Calculated properties

With r2SCAN+rVV10, we obtain for a Pt dopant on a Ni site in double perovskite Ca2NiWO6 (1 out of 4) a substitutional energy of 3.79 eV.
Calculations on a Ge dopant on a Cu site in delafossite LaCuO2 (1 out of 8) with DFT (PBEsol) yield a substitutional energy of 0.27 eV.
With DFT (r2SCAN), we obtain for the (100) facet of PdNiP (No. 129) (t_film = 3.6 Å) a surface energy σ of 1.21 J/m^2.
Calculations on a Sn dopant on a S site in sulphur trioxide (SO3) (No. 14) (1 out of 8) with HISS yield a computed occupied-unoccupied gap of 4.693 eV, a net spin magnetic moment per cell of 2 μ_B and a largest atomic spin magnetic moment of 0.860 μ_B.
Calculations on orthorhombic copper germanate with LDA+U (remark: not the ground state) yield a largest atomic spin magnetic moment of 0.705 μ_B.
Calculations on Fe substituting for Zn (next to 3 Se and 1 Te) in Zn5Se4Te (Cm) (1 in 15) with DFT (PBEsol) yield a net spin magnetic moment per cell of 4 μ_B and a largest atomic spin magnetic moment of 3.163 μ_B.
With DFT (PBEsol), we obtain for the (001) surface of Zr6Ru5Pd (Immm) (6.9 Å film) a density of electronic states g(E) within roughly 0.2 eV on either side of the Fermi level of 0.773 states/eV per atom.
Calculations on a sheet of SiS with SOGGA yield an IP of 4.86 eV.
With r2SCAN+D3(BJ), we obtain for Cs2HgSnTe4 (I-42m) an effective mass of electrons of 0.33 m0.
With BEEF-vdW, we obtain for CuAl2PSe2 (No. 22) a V/N of 22.0 Å3/atom.
With r2SCAN+rVV10, we obtain for neutral interstitial Ir in Sr3NiIrO6 (No. 167) (44 atoms per supercell, pure elements as reference) a defect formation energy of 3.53 eV.
When undoped PdSe2 (layered pentagonal, Pbca) is measured, the band gap is 0.5 eV (optical transmission and reflection). With DD-RSH-CAM, we obtain for a Te dopant on a Se site in palladium diselenide (PdSe2) (No. 14) (Te doping level: 12.5%) a computed widest gap in the density of states around EF of 0.953 eV and a computed occupied-unoccupied gap of 0.953 eV.
In experiments on undoped B3Si (Imma), the band gap is 2.0 eV (diffuse reflectance). With GW (G0W0@HSE06), we obtain for Se substituting for Si (site 1 of 2) in B3Si (Imma) (1 in 16) a computed widest gap in the density of states around EF of 1.987 eV and a computed occupied-unoccupied gap of 1.987 eV.
With DD-RSH-CAM, we obtain for a neutral Pb antisite on the Fe site (site 2 of 2) in PbFe2P4O14 (No. 2) (cell size N_atoms = 42) (remark: not the ground state; doubtful) a computed widest gap in the density of states around EF of 2.242 eV.
With DFT (PBEsol), we obtain for a (110) film of MnBiO4 (thickness ≈ 8 Å, indices referred to the ordered cell, S substituted for the outermost O) a ⟨dNN⟩ of 1.895 Å, a thickness d from the bottommost to the topmost atom of 7.795 Å and a separation between a replacement atom and the closest atom in the rest of the thin film of 2.064 Å.
With PET-OMAD-S (machine-learned potential), we obtain for the (101) facet of Y5CuGa4 (No. 123) (t_film = 13.7 Å) a surface energy σ of 1.24 J/m^2.